Calculated properties

Neutral Va_Zr in Zr2Fe3Ge [P63/mmc, #194] (36-atom host supercell, chemical potentials taken from the elemental phases) was studied in MACE-MPA-0 (machine-learned potential), where its formation energy equals 2.57 eV.
Within PBEsol+SOC, neutral H_i in NpB2 [P6/mmm, #191] (24-site supercell) is found to have a density of states within about 0.4 eV of the Fermi level of 0.998 states/eV per atom, a net spin moment of the cell of 1.376 μB, a largest spin moment on one atom of 1.661 μB and a largest orbital moment on one atom, in size of 0.962 μB.
Within LDA, neutral O_i in zinc blende AlAs [F-43m, #216] (supercell of 32 atoms, under aluminum-rich conditions) (remark: doubtful: it includes the strain energy of another functional's geometry) is found to have a formation energy of -1.85 eV.
Within PET-OMAD-S (machine-learned potential), ordered Hg0.8Zn0.2Se0.8Te0.2 [Imm2, #44] is found to have a lowest optical phonon at the zone centre (negative if imaginary) of 14.21 cm⁻¹.
Neutral Va_Ga (5-fold site) in SrRhGa3 [I4mm, #107] (25-atom host supercell, chemical potentials taken from the elemental phases) was studied in PBEsol, where its formation energy equals 1.62 eV.
Within HSE06, the (001) RbSrCl3 surface [Pnma, #62] (7.6 Å slab) is found to have an ionization energy of 7.56 eV.
B substituting for Sn in rock-salt SnSe [Fm-3m] (1 in 16) was studied in rev-vdW-DF2 (remark: doubtful), where its substitution energy equals 2.42 eV.
Within LDA, the (100) NbRh2Zn surface [I4/mmm, #139] (8.1 Å slab) is found to have a work function of 4.81 eV.
Within HSE06, the (100) EuGa4 surface [I4/mmm, #139] (4.3 Å slab) (remark: doubtful: it includes the strain energy of another functional's geometry) is found to have a surface energy of 0.80 J/m².
Within PBEsol, Hg_Ga (10-fold site) in La3Ga3Al8 [Immm, #71] (1 out of 9) is found to have a lattice constant a of 4.417 Å, a lattice constant b of 10.17 Å, a lattice constant c of 12.85 Å, a mean distance from the doped site to its 10 nearest neighbours of 2.962 Å and a change in volume per atom of 0.478 %.
Within revTPSS, In2GaSb3 [Cm, #8] is found to have a calculated gap between filled and empty levels of 0.038 eV.
ordered Cd0.75Hg0.25Se0.25S0.75 [Amm2, #38] was studied in WC, where its volume equals 25.4 Å³ per atom.
Within PET-OMat-S (machine-learned potential), Co_Fe (next to 8 Al) in ordered FeGa0.25Al0.75 [Pmmm, #47] (1 out of 16) is found to have a substitution energy of -0.61 eV.
PtCu [I41/amd] was studied in r²SCAN+SOC, where its volume equals 13.6 Å³ per atom.
the (110) NaO2Cl surface [C2/c, #15] (12.9 Å slab) was studied in PBEsol, where its calculated smallest direct gap equals 2.390 eV.
Within rev-vdW-DF2, Au16CdCu11Zn4 [C2/m, #12] (remark: doubtful) is found to have a density of states within about 0.4 eV of the Fermi level of 0.318 states/eV per atom.
Within r2SCAN, Ir_Au in face-centered cubic Au (1 out of 27) is found to have a lattice constant a of 4.113 Å, a mean distance from the doped site to its 12 nearest neighbours of 2.884 Å and a change in volume per atom of -0.740 %.
Ga5Al3As4Sb4 [Cm] was studied in optB88-vdW (remark: doubtful: it includes the strain energy of another functional's geometry), where its formation energy equals -0.28 eV per atom.
Cl substituting for Se (site 1 of 3) in SrHgGeSe4 [Ama2] (1 in 16) was studied in r2SCAN, where its lattice constant a equals 10.88 Å, its lattice constant b equals 10.68 Å, its lattice constant c equals 6.841 Å, its mean distance from the doped site to its 2 nearest neighbours equals 2.716 Å and its change in volume per atom equals -0.456 %.
the (10-10) TiCoGe surface [P63mc, #186] (6.9 Å slab) was studied in PBEsol, where its surface energy equals 2.60 J/m².
the (10-10) CrRh2 surface [P-62m, #189] (12.2 Å slab) was studied in r2SCAN (remark: doubtful), where its magnetic moment equals 0.66 μB per atom.
Hf2Zr2MoC5 [R3m, #160] was studied in PBEsol, where its density of states within about 0.4 eV of the Fermi level equals 0.243 states/eV per atom.
Within r²SCAN+D3(BJ), As substituting for Te (site 2 of 5) in Sb4SeTe5 [R3m] (6.67% As) is found to have a lattice constant a of 4.215 Å, a lattice constant c of 60.32 Å, a mean distance from the doped site to its 3 nearest neighbours of 2.738 Å and a change in volume per atom of -2.217 %.
The (110) surface of Mg2SSe [I-42d] (12.3 Å film) was studied in PBEsol+D3(BJ), where its ionization energy equals 6.36 eV.
Within HSE06, VWCo2Ge2 [Pmn21, #31] is found to have a volume of 12.7 Å³ per atom.
hexagonal InGaO3 was studied in PBEsol, where its volume equals 11.5 Å³ per atom. In the lab, it shows a volume of 11.42 Å³/atom (diffraction).
The (10-10) surface of CsKNa2Te2 [P-3m1] (9.3 Å film) was studied in HSE06, where its calculated smallest direct gap equals 1.970 eV.
Within r2SCAN, C14 MgIr2 is found to have a lattice constant a of 5.164 Å and a lattice constant c of 8.396 Å. As measured, it has a = 5.169, c = 8.385 Å (diffraction).
Within PET-OMAD-S (machine-learned potential), the (001) surface of BaCuSn2 [Cmcm] (4.6 Å film) is found to have a surface energy of 0.67 J/m².
the (11-20) corundum-type V2O3 surface [R-3c, #167] (4.8 Å slab) was studied in r²SCAN+D3(BJ)-ATM, where its magnetic moment equals 0.80 μB per atom.
Within r2SCAN, ordered Cd0.6Hg0.4S0.8Se0.2 [I-4m2, #119] is found to have a hole mass (harmonic mean over directions) of 0.214 m_e.
The (010) surface of InGa3N3As [Cm] (3.5 Å film) was studied in HSE06, where its calculated smallest direct gap equals 3.007 eV.